At the GGA-PBEsol level, a (110)-oriented surface of monoclinic TaAs₂ (tantalum diarsenide) (space group C2/m) (d_slab = 9.3 Å) shows an average nearest-neighbour interatomic distance of 2.592 angstrom, a distance between the top and bottom atomic planes of the slab of 8.532 angstrom and a minimum nearest-neighbour distance of 2.433 angstrom.

According to PBE0@PBE, an atomically thin sheet of Hf₃S₅Te has an ionisation energy of 6.65 eV.

At the GGA-PBE level, a (010)-oriented surface of monoclinic CuInTe₂ (copper indium telluride) (space group C2/m) (d_slab = 8.3 Å) shows a work function φ of 4.75 eV.

At the GGA-PBE level, orthorhombic TiIrO₄(010) (space group Cmmm) (d_slab = 6.5 Å) shows a work function φ of 6.05 eV.

At the r²SCAN+rVV10 level, rock-salt TiC (space group Fm-3m) shows an electronic density of states near the Fermi level (within about 0.4 eV) of 0.135 states/eV per atom, a Voigt–Reuss–Hill shear modulus of 196.3 GPa, a VRH Young's modulus of 473.1 GPa, an elastic stiffness c11 of 539.0 GPa, an elastic stiffness c12 of 131.2 GPa and an elastic stiffness c44 of 191.4 GPa. In the lab, it shows a shear modulus of 186 GPa (face centered cubic), a Young's modulus of 451 GPa (NaCl type, 298 K), a C11 of 500 GPa (NaCl structure), a C12 of 113 GPa (NaCl structure) and a C44 of 175 GPa (cubic, single crystal, 298 K).

According to MACE-MPA-0 (machine-learned potential), a Zn_{Cu} center in tetragonal SrCu₂As₂ (space group I4/mmm) (on 1 of 10 sublattice sites) has a substitution energy of -0.02 eV.

At the EAM (force field) level, the (110) surface of Cu (space group Fm-3m) (7.5 Å film) shows a γ_surf of 1.41 J/m². Experimentally, Cu (Fm-3m) has a mean surface energy of 1.78 J/m².

At the r2SCAN meta-GGA level, a Zn_{Al} center (site 2 of 2) in D022 niobium trialuminide (space group I4/mmm) (on 1 of 27 sublattice sites) (remark: doubtful: it includes the strain energy of another functional's geometry) shows a substitution energy of 0.53 eV.

At the SevenNet-l3i5 (machine-learned potential) level, hexagonal ScHf₅(10-10) (space group P-62m) (d_slab = 19.1 Å) shows a γ_surf of 1.46 J/m².

At the HSE03 level, InAl5N6 (space group Cm) shows a calculated largest eigenvalue gap in the neighborhood of the Fermi level of 3.703 eV and a calculated E_gap (HOMO-LUMO) of 3.703 eV.

At the GGA-PBEsol level, B1 strontium telluride shows a highest zone-center phonon frequency of the computed cell of 130.2 cm^-1.

According to r2SCAN meta-GGA, MoNiP (space group P-62m) has an electronic density of states near the Fermi level (within about 0.4 eV) of 0.622 states/eV per atom.

At the GGA-PBEsol level, C40 vanadium disilicide(0001) (space group P6₄22) (d_slab = 10.6 Å) shows an average nearest-neighbour interatomic distance of 2.475 angstrom, a distance between the top and bottom atomic planes of the slab of 8.560 angstrom and a minimum nearest-neighbour distance of 2.432 angstrom.

At the r²SCAN+rVV10 level, a sheet of InSb3Se3Te3 (space group Pm) (2 layers) shows a calculated energy band gap of 0.28 eV.

At the GGA-PBEsol level, N substituting for O (3-fold site) in Ca4Al6O13 (space group I-43m) (7.69% N) shows a lattice parameter along the a axis of 8.803 angstrom, a mean dopant–neighbour distance over the 2 closest atoms of 1.867 angstrom and a per-atom volume change ΔV/V0 of 0.302 %.

At the GGA-PBE level, the (100) surface of YSc2InN4 (space group I-4m2) (7.0 Å film) shows an ionisation energy of 3.73 eV.

According to GGA-PBE, an atomically thin sheet of Al₂SeS has a CBM depth below vacuum of 3.94 eV.

According to SevenNet-l3i5+D3(BJ) (machine-learned potential), trigonal CuInP₂Se₆ (copper indium selenophosphate) (space group P-31c) has a formation energy per atom of -0.20 eV per atom.

According to PBEsol+D3(BJ), a Zn_{Ga} center in a sheet of GaSe (gallium(II) selenide) (on 1 of 18 sublattice sites) (remark: doubtful) has a work function φ of 5.37 eV.

According to HSE06@PBE, the (010) surface of In2GaP3 (space group Imm2) (12.1 Å film) has a calculated lowest direct bandgap of 1.910 eV.

According to DFT-LDA, a Cs_{K} center in trigonal K₃B₂Nb₃O₁₂ (space group P31m) (on 1 of 6 sublattice sites) (remark: doubtful: it includes the strain energy of another functional's geometry) has a substitution energy of 0.09 eV.

At the PET-OMat-S (machine-learned potential) level, orthorhombic TiIrSi₂(100) (space group Pmn2₁) (d_slab = 7.9 Å) shows a γ_surf of 1.34 J/m².

According to GGA-PBE, a Sb_{Si} center (next to 2 Mo, 6 Si, 3 Ti and 1 W) in orthorhombic Ti₂WMoSi₄ (space group Pmm2) (12.5% Sb doping) has an electronic density of states near the Fermi level (within about 0.4 eV) of 0.550 states/eV per atom.

According to GGA-PBEsol, monoclinic FeTi₂S₂Se₂(001) (space group C2/m) (d_slab = 10.5 Å) (remark: doubtful) has an average nearest-neighbour interatomic distance of 2.333 angstrom, a distance between the top and bottom atomic planes of the slab of 9.957 angstrom and a minimum nearest-neighbour distance of 2.271 angstrom.

At the GGA-PBE level, Si6Ge5Sn (space group P1) shows a calculated largest eigenvalue gap in the neighborhood of the Fermi level of 0.252 eV and a calculated E_gap (HOMO-LUMO) of 0.252 eV.

According to GGA-PBEsol, a Cl_{O} center in columbite titania (on 1 of 16 sublattice sites) has a M_tot per cell of 0.954 Bohr magnetons and a highest spin moment of any atom of 0.179 Bohr magnetons.

At the GGA-PBEsol level, rh-indium(III) oxide(0001) (d_slab = 7.3 Å) shows an ionisation energy of 6.72 eV. In experiments on In2O3 (Ia-3), the ionisation energy is 8.15 eV.

According to HSE06@PBE, an atomically thin sheet of trigonal Ga₂TeSe (space group P-3m1) (2-layer stack) has a calculated lowest direct bandgap of 1.735 eV. In experiments on GaTe0.5Se0.5 (alloy, monoclinic, C2/m), the band gap is 1.8 eV (nanostructure, photoluminescence).

At the LDA (VWN) level, In substituting for Cd (next to 6 Se) in Cd4Se3S (space group Pm-3m) (25% In) shows an electronic density of states near the Fermi level (within about 0.4 eV) of 0.134 states/eV per atom.

According to GGA-PBEsol, the (11-20) surface of Mg4GaBi (space group R-3m) (4.7 Å film) has an ionisation energy of 3.72 eV.

At the DFT-LDA level, V substituting for Hf in HfTe2 (space group P-3m1) (1 in 9) shows an electronic density of states near the Fermi level (within about 0.4 eV) of 0.419 states/eV per atom, a M_tot per cell of 0.000 Bohr magnetons and a highest spin moment of any atom of 0.001 Bohr magnetons.

According to DFT-LDA, the (0001) surface of β-Ge3N4 (space group P63/m) (4.6 Å film) has an average nearest-neighbour interatomic distance of 1.773 angstrom, a distance between the top and bottom atomic planes of the slab of 3.750 angstrom and a minimum nearest-neighbour distance of 1.718 angstrom.